Computed values

* Al₄N₂PAs(112̄0) slab (P3m1), thickness t = 3.5 Å: HSE06 ionization potential 6.2 eV
* RuCuZn₂(110) slab (Fm3̄m), thickness t = 8.3 Å: N12 work function 4.3 eV
* Sc₂S₃ (scandium(III) sulfide) (P3̄m1), two-dimensional crystal, layer number N = 1: HSE06+D3 calculated band gap 3.0 eV [observed: bulk Sc2S3 (Fddd): band gap = 2.53 eV (powder, diffuse reflection spectroscopy)]
* stannite copper zinc germanium selenide (I4̄2m), lead replacing zinc (Pb_Zn), 1 out of 4: BEEF-vdW calculated gap between filled and empty levels 0.000 eV